Simulation summary

compound & symmetry & system & theory & result & expt. \\
\hline
α-aluminum & - & +3.38% [001]/[110] shear strain & r²SCAN & density of states within about 0.2 eV of the Fermi level 0.348 states/eV per atom; mean Fermi velocity 15.38 10⁵ m/s; Drude plasma energy (mean over directions) 12.36 eV; resistivity times mean free path, ρλ (mean over directions) 5.431 10⁻¹⁶ Ω m²; energy relative to the unstrained cell 3.294 meV/atom; shear stress 2.271 GPa & unstrained Al (Fm-3m): plasma energy 14.8 eV, product of resistivity and mean free path 7.6 10⁻¹⁶ Ω m² (single crystal, by Fuchs' model, residual resistivity against thickness) \\
NbRu4Mo & P-6m2 & on the lattice of NbW4Mo & HISS & density of states within about 0.2 eV of the Fermi level 0.252 states/eV per atom & - \\
Ta$_{6}$AlSn & Pm-3, cubic & lattice fixed to that of Ta$_{6}$AlGe & r²SCAN & density of states within about 0.2 eV of the Fermi level 1.213 states/eV per atom & - \\
C15 TaV$_{2}$ & - & - & SCAN+rVV10 & density of states within about 0.2 eV of the Fermi level 1.465 states/eV per atom & - \\
AuGa & P2$_{1}$/m, monoclinic & - & r²SCAN & density of states within about 0.2 eV of the Fermi level 0.252 states/eV per atom; mean Fermi velocity 10.11 10⁵ m/s & - \\
NbVRuC & P-6m2, hexagonal & - & GGA-PBEsol & density of states within about 0.2 eV of the Fermi level 0.711 states/eV per atom; shear modulus (Hill average) 80.24 GPa; Young's modulus (Hill average) 218.5 GPa; elastic constant C11 400.2 GPa; elastic constant C12 203.2 GPa; elastic constant C13 169.4 GPa & - \\
Ti5VNiPd & Pmm2 & - & optB88-vdW & density of states within about 0.2 eV of the Fermi level 1.175 states/eV per atom & - \\
Heusler NbRu$_{2}$Al & - & +0.5% uniaxial strain parallel to [111] & DFT-LDA & density of states within about 0.2 eV of the Fermi level 0.082 states/eV per atom & - \\
CdO (cadmium oxide) & Fm-3m, cubic & - & WC & density of states within about 0.2 eV of the Fermi level 0.245 states/eV per atom; mean Fermi velocity 2.298 10⁵ m/s & - \\
Ba$_{2}$Cu$_{3}$S$_{5}$ & Cmmm, orthorhombic & (001) biaxial strain, ε = +3% & optB86b-vdW & density of states within about 0.2 eV of the Fermi level 0.396 states/eV per atom & - \\
Ca2La4Sn2AsN & I4/mmm & - & r²SCAN & density of states within about 0.2 eV of the Fermi level 0.586 states/eV per atom & - \\
YRh$_{2}$B$_{2}$C & I4/mmm, tetragonal & - & DFT-LDA & density of states within about 0.2 eV of the Fermi level 0.346 states/eV per atom & - \\